Computed values

Within SOGGA, Sn₄AuNi (P4/mmm) is found to have an atomic volume of 22 Å^3/atom. Within r2SCAN, L12 Ir₃Ti is found to have an isotropic Poisson ratio (VRH) of 0.261, a vL (polycrystal) of 5.585 km s⁻¹, a polycrystalline transverse sound velocity of 3.174 km s⁻¹ and a ΘD (elastic) of 432.4 K. Within PBEsol, hexagonal diamond Si (P63/mmc) (+3% shear strain between [1-100] and [0001]) is found to have a ΔE vs. the undeformed cell of 2.638 meV per atom and a shear stress τ of 1.409 GPa. aluminium monoxycarbide (Al₂CO) (P4̄m2) (-1% biaxial strain in the (001) plane) was studied in TM, where its ΔE vs. the undeformed cell equals 1.545 meV per atom and its avg. in-plane stress (+ = tension) equals -2.219 GPa. Sr₅Ba₃Si₁₆ (Pm) was studied in r2SCAN+D3(BJ) (remark: doubtful), where its orientationally averaged electronic relative permittivity εr,∞ equals 11.15 and its orientationally averaged refractive index in the long-wavelength limit equals 3.339. Within r2SCAN+D3(BJ)-ATM, AlCdIrTi (F4̄3m) is found to have an electron effective mass m* of 1.63 m0. B₅N₄P (I4̄) was studied in PET-OMAD-S (machine-learned potential), where its atomic volume equals 7 Å^3/atom. Cd₂Cs₂SSe₂ (C2/m) (+1% biaxial strain in the (100) plane) was studied in PBEsol, where its atomic volume equals 33 Å^3/atom. Within r2SCAN, Be₄AgLiNa₂Sb₄ (C2/m) (remark: doubtful: this method may have relaxed the cell to another structure than the given one) is found to have an enthalpy of formation of -0.2 eV/atom. Within SCAN0, LuBiO3 (R-3) is found to have a theoretical Eg (direct) of 4.658 eV. Ag₂La₂O₅ (C2/m) (-4.5% biaxial strain in the (100) plane) was studied in SevenNet-l3i5 (machine-learned potential), where its atomic volume equals 15 Å^3/atom. Si₃C (P4̄m2) (-0.8% biaxial strain in the (001) plane) was studied in r2SCAN (remark: doubtful), where its out-of-plane (c-axis) ρλ product equals 121.6 10⁻¹⁶ Ω m². Within PET-OMat-S (machine-learned potential), CuNi₂Fe (P4/mmm) is found to have a lowest optical phonon frequency at Γ (imaginary shown as negative) of 147.0 cm⁻¹. PdRhHf₄ (P4/mmm) was studied in PBEsol, where its product of resistivity and electron mean free path in the ab plane equals 11.19 10⁻¹⁶ Ω m², its out-of-plane (c-axis) ρλ product equals 14.03 10⁻¹⁶ Ω m², its isotropic Poisson ratio (VRH) equals 0.329, its vL (polycrystal) equals 4.108 km s⁻¹, its polycrystalline transverse sound velocity equals 2.075 km s⁻¹ and its ΘD (elastic) equals 261.9 K. Within HSE06+D3, copper(I) dicyanamide (CuC₂N₃) (Cmcm) (+1% biaxial strain in the (001) plane) is found to have a theoretical bandgap energy of 3.9 eV. Within PET-OMat-S (machine-learned potential), MoTiSi (P6̄2m) is found to have a bulk modulus K of 184 GPa. Within TASK, Cs2SrPbBi2 (P-4m2) is found to have a density of electronic states g(E) within roughly 0.2 eV on either side of the Fermi level of 0.164 states/eV per atom. FrK4Br5 (Immm) was studied in PBEsol (remark: doubtful), where its orientationally averaged effective hole mass (harmonic average) equals 0.930 m0. Within r2SCAN+SOC, In2Ga3BP6 (Pmm2) is found to have an enthalpy of formation of -0.3 eV/atom. Within HSE06, Rh₂SrP₂ (P3₂21) is found to have an atomic volume of 18 Å^3/atom. Na3Br2Cl (Cmcm) was studied in PBEsol, where its atomic volume equals 25 Å^3/atom. RhNiMo₂ (Cmmm) was studied in PBEsol, where its density of electronic states g(E) within roughly 0.2 eV on either side of the Fermi level equals 0.874 states/eV per atom, its mean carrier speed at the Fermi energy equals 3.628 10⁵ m/s, its Voigt–Reuss–Hill shear modulus equals 131.7 GPa, its VRH-averaged elastic modulus E equals 341.4 GPa, its unscreened plasma energy averaged over polarisation directions equals 6.144 eV and its orientationally averaged ρλ figure of merit equals 7.133 10⁻¹⁶ Ω m². silver tetrathioarsenate (Ag₃AsS₄) (I4̄2m) was studied in BEEF-vdW, where its electron effective mass m* equals 0.12 m0. Within HSE03, yttrium diboride (YB₂) (I4/mmm) is found to have an atomic volume of 16 Å^3/atom. Experimentally, YB2 (P6/mmm) has a volume of 12.12 Å³/atom (diffraction).